Measurements on Si0.5Ge0.5 (alloy, amorphous) find an optical gap of 1.43 eV (film, hydrogenated a-Si,Ge:H, about 50 at.% Ge, magnetron sputtered, Tauc plot). GW (G₀W₀@PBEsol) gives wurtzite GeSi a calculated energy band gap of 0.88 eV.
revPBE gives cubic titanium carbide a DOS(EF) of 0.153 states/eV per atom and an average Fermi velocity of 5.708 10⁵ m/s.
DFT (LDA) predicts that Al2AsP in P3m1, trigonal (+1.5% uniaxial strain along [11-20]) has a static dielectric constant ε0 of 11.0.
DFT-PBE gives C3GeSi4 in Cm, monoclinic a cell volume per atom of 12.8 Å³ per atom.
CHGNet 0.3.0 (machine-learned potential) predicts that AgF6FeK2 in Fm-3m, cubic (+2% uniaxial strain along [111], other dimensions held) (remark: not the ground state) has an energy relative to the unstrained structure of 0.866 meV per atom and a uniaxial normal stress (compression negative) of 0.818 GPa.
DFT-PBE predicts that MoO12W3 in P4, tetragonal (+0.75% biaxial strain in the (001) plane) has a calculated energy band gap of 0.24 eV.
WC gives bismuth arsenide in P63/mmc, hexagonal (remark: doubtful: it includes the strain energy of another functional's geometry) a total energy with respect to the R3m structure of 102.2 meV per atom.
Experiment gives ZrO2 (tetragonal, P42/nmc) a smallest direct gap of 5.87 eV (film, nanostructure, 5 nm layers in Al2O3 nanolaminate, Al2O3 absorption subtracted, optical transmission and reflection). GW (G₀W₀@PBE) predicts that zirconia in P42/nmc, tetragonal (+3% uniaxial strain along [110], other dimensions held) has a calculated minimum direct band gap of 5.337 eV.
DFT-PBE predicts that HgTe2Zn in R3m, rhombohedral (remark: without LO-TO splitting) has a top zone-centre optical mode of 163 cm^-1.
Experiment gives Pd (Fm-3m) a bulk modulus of 189 GPa (isothermal). CHGNet 0.3.0 (machine-learned potential) gives palladium in Fm-3m, cubic an incompressibility of 161 GPa.
DFT-r2SCAN gives LiCaCoF6 in Cc a max. atomic spin moment ms of 3.250 μB.
DFT-PBE predicts that layered perovskite distrontium ruthenate in I4/mmm, tetragonal (+1.6% biaxial strain in the (001) plane) has a density of states N(E) averaged over approximately EF ± 0.2 eV of 0.511 states/eV per atom, a spin polarisation near the Fermi level of 3.55 %, a max. atomic spin moment ms of 0.706 μB, an energy relative to the unstrained structure of 5.358 meV per atom and an average in-plane stress (tensile positive) of 3.086 GPa.
DFT-PBEsol predicts that N8SiTi5 in F-43m, cubic (remark: doubtful: it includes the strain energy of another functional's geometry) has a formation enthalpy of -1.45 eV per atom.
RPBE gives cementite (iron carbide) in Pnma, orthorhombic (+2% uniaxial strain along [001]) a density of states N(E) averaged over approximately EF ± 0.4 eV of 0.827 states/eV per atom, a spin polarisation near the Fermi level of -27.77 % and a max. atomic spin moment ms of 2.025 μB.
MACE-MPA-0 (machine-learned potential) predicts that AlKO6ScTa in P4mm, tetragonal has a formation enthalpy of -2.89 eV per atom.
In experiments on TiAg (P4/nmm), a = 2.903 Å. DFT-r2SCAN gives B11 TiAg in P4/nmm a lattice parameter a of 2.900 angstrom, a lattice parameter c of 8.150 angstrom, a density of 7.548 g/cm³ and an avg. NN distance rNN of 2.844 angstrom.